DFT results

Calculations on full-Heusler Co₂MnGe with LDA (VWN) yield a density of states within about 0.2 eV of the Fermi level of 0.344 states/eV per atom, a mean Fermi velocity of 4.787 10⁵ m/s, a spin polarisation near the Fermi level of 89.10 % and a largest spin moment on one atom of 2.957 μB. As measured, it has an ordered moment of 3.6 μB (L21, for Mn).
Calculations on monoclinic ScNb₃ (P2/m) (-2% axial strain in the [100] direction) with DFT-PBE yield a density of states within about 0.2 eV of the Fermi level of 1.300 states/eV per atom and a uniaxial stress, positive in tension of -1.553 GPa.
With WC, we obtain for monoclinic FeCo₂Mn (C2/m) a density of states within about 0.2 eV of the Fermi level of 1.234 states/eV per atom, a mean Fermi velocity of 2.552 10⁵ m/s, a spin polarisation near the Fermi level of 0.14 % and a largest spin moment on one atom of 2.385 μB.
Calculations on tetragonal CaMnPb₂ (I4/mmm) with DFT-PBE (remark: not the ground state) yield a density of states within about 0.2 eV of the Fermi level of 0.822 states/eV per atom, a spin polarisation near the Fermi level of -29.76 % and a largest spin moment on one atom of 3.733 μB.
Calculations on cubic GaAl (Pm-3m) with AM05 yield a density of states within about 0.2 eV of the Fermi level of 0.403 states/eV per atom and a mean Fermi velocity of 16.08 10⁵ m/s.
Calculations on tetragonal PdNiPb (P4/nmm) with BLYP yield a density of states within about 0.2 eV of the Fermi level of 0.545 states/eV per atom.
With DFT-PBE, we obtain for cubic MgNbO₃ (Pm-3m) a density of states within about 0.2 eV of the Fermi level of 0.281 states/eV per atom.
Calculations on tetragonal Fe₆Ga₂C (P4/mmm) with LDA (VWN) yield a density of states within about 0.2 eV of the Fermi level of 0.873 states/eV per atom, a spin polarisation near the Fermi level of -51.45 % and a largest spin moment on one atom of 2.107 μB.
Calculations on orthorhombic Nb₃Mo₃AgAl (Pmm2) (+2.4% axial strain in the [010] direction) with DFT-PBE yield a density of states within about 0.2 eV of the Fermi level of 1.081 states/eV per atom.
With DFT-PBE, we obtain for cubic MgMnBi (F-43m) a density of states within about 0.2 eV of the Fermi level of 0.671 states/eV per atom, a mean Fermi velocity of 3.122 10⁵ m/s, a spin polarisation near the Fermi level of -69.78 % and a largest spin moment on one atom of 4.136 μB.
Calculations on Cs2HfTiBr6 (P-3m1) with DFT-PBEsol yield a density of states within about 0.2 eV of the Fermi level of 0.329 states/eV per atom, a spin polarisation near the Fermi level of -16.98 % and a largest spin moment on one atom of 1.190 μB.
With DFT-r2SCAN, we obtain for B32 LiCd a density of states within about 0.2 eV of the Fermi level of 0.314 states/eV per atom and a mean Fermi velocity of 10.86 10⁵ m/s.
Calculations on hexagonal HfMoPb₂S₄ (P-6m2) with rev-vdW-DF2 yield a density of states within about 0.2 eV of the Fermi level of 0.491 states/eV per atom.
With DFT-PBE, we obtain for rhombohedral CoNi₂Cu₂ (R3m) (-0.5% isotropic strain within the (0001) plane) a density of states within about 0.2 eV of the Fermi level of 0.969 states/eV per atom, a spin polarisation near the Fermi level of -61.43 %, a largest spin moment on one atom of 1.649 μB, an energy relative to the unstrained cell of 0.658 meV/atom and a mean in-plane stress, positive in tension of -1.928 GPa.
With DFT-PBEsol, we obtain for Cu2GeSiO6 (R3) a density of states within about 0.2 eV of the Fermi level of 0.594 states/eV per atom, a spin polarisation near the Fermi level of -99.75 % and a largest spin moment on one atom of 0.631 μB.
With DFT-r2SCAN, we obtain for monoclinic Pt₃PdGeSi₃ (Pm) (at 16 GPa) a density of states within about 0.2 eV of the Fermi level of 0.206 states/eV per atom.
With DFT-r2SCAN, we obtain for orthorhombic Fe₃Pt₂Ni₃ (Pmmm) (shear strain of +1.5% between the [100] and [010] directions) a density of states within about 0.2 eV of the Fermi level of 0.508 states/eV per atom, a spin polarisation near the Fermi level of -46.86 % and a largest spin moment on one atom of 3.242 μB.
With DFT-PBE, we obtain for an isolated sheet of Mn₂VSbTe₅ (under an in-plane biaxial strain of +1%) a density of states within about 0.2 eV of the Fermi level of 0.563 states/eV per atom, a spin polarisation near the Fermi level of 50.56 % and a largest spin moment on one atom of 4.098 μB.
With optB88-vdW, we obtain for monoclinic Ni₂GeSi (P2₁/m) (+2% isotropic strain within the (001) plane) a density of states within about 0.2 eV of the Fermi level of 0.264 states/eV per atom.
Calculations on PtCoGeSi (P4mm) with DFT-PBE yield a density of states within about 0.2 eV of the Fermi level of 0.554 states/eV per atom and a mean Fermi velocity of 3.318 10⁵ m/s.
With optB88-vdW, we obtain for TiMoN2 (P-6m2) (on the lattice of HfMoN2) a density of states within about 0.2 eV of the Fermi level of 0.700 states/eV per atom and a mean Fermi velocity of 2.150 10⁵ m/s.
With LDA+SOC, we obtain for ZrC (Fm-3m) (on the lattice of TaC) a density of states within about 0.2 eV of the Fermi level of 0.134 states/eV per atom.
With PBE+D3(BJ), we obtain for 1T-vanadium(IV) selenide (P-3m1) (in the PtSe₂ lattice) a density of states within about 0.2 eV of the Fermi level of 1.156 states/eV per atom, a mean Fermi velocity of 2.124 10⁵ m/s, a spin polarisation near the Fermi level of 77.35 %, a largest spin moment on one atom of 1.418 μB, a Drude plasma energy (mean over directions) of 3.401 eV and a Drude plasma energy (in the basal plane) of 3.746 eV.
With DFT-PBE, we obtain for cubic Sr₂MnMoO₆ (Fm-3m) (at 4.5 GPa) (remark: doubtful) a density of states within about 0.2 eV of the Fermi level of 0.288 states/eV per atom, a spin polarisation near the Fermi level of -59.90 % and a largest spin moment on one atom of 1.906 μB. In experiments on Sr2MnMoO6 (P21/c) at ambient pressure, the ordered moment is 4.17 μB (for Mn, 1.8 K, neutron powder diffraction).